DFT results

LDA run on Ti₂PbSr₃O₉ (space group P3̄m1, no. 164) finished: formation energy = -3.0 eV atom⁻¹
PBE run on Ga₂ScYN₄ (space group R3̄m, no. 166), on the lattice of YScIn2N4 finished: calculated minimum direct band gap = 1.062 eV
LDA run on Bi₂BaTe₄, two-dimensional (2D) nanosheet finished: ionisation energy = 5.8 eV
PBEsol run on TaMn2B6 (space group P6/mmm), on the lattice of TaMo2B6 finished: average distance from each atom to its closest neighbor = 1.975 Å, average of the 12 shortest interatomic distances from the Mn site = 2.359 Å
PBEsol run on Mo₂WN₃ (space group P6₃/mmc, no. 194), at 2.5 GPa finished: volume per atom = 10 A^3/atom
GLLB-SC run on Ag₂O₃ (disilver trioxide) (space group Fdd2, no. 43), +2.4% uniaxial strain along [001] finished: calculated minimum direct band gap = 1.563 eV
MACE-MPA-0 (machine-learned potential) run on ZrC (zirconium monocarbide) (space group P6₃mc, no. 186), started as P63mc (form 2) finished: volume per atom = 16 A^3/atom; vs experimental value: ZrC (Fm-3m): volume = 12.98 Å³/atom (298 K, diffraction)
MEAM (force field) run on NiCoFe₂ (space group P4/mmm, no. 123), -0.5% biaxial strain in the (001) plane finished: volume per atom = 12 A^3/atom
Stillinger-Weber (force field) run on Cd₄S₂TeSe (space group Amm2, no. 38) finished: volume per atom = 28 A^3/atom
CHGNet 0.3.0 (machine-learned potential) run on BiTl₂Rb (space group Fm3̄m, no. 225), +0.8% biaxial strain in the (001) plane finished: strain energy = 0.068 meV per atom, average of the two in-plane principal stresses (tension taken as positive) = 0.025 GPa
PBEsol run on CuInH₂O₂ (space group C2, no. 5), at 4 GPa finished: volume per atom = 10 A^3/atom
PBE+U run on CrCuSr₄O₆ (space group Cmcm, no. 63) finished: volume per atom = 16 A^3/atom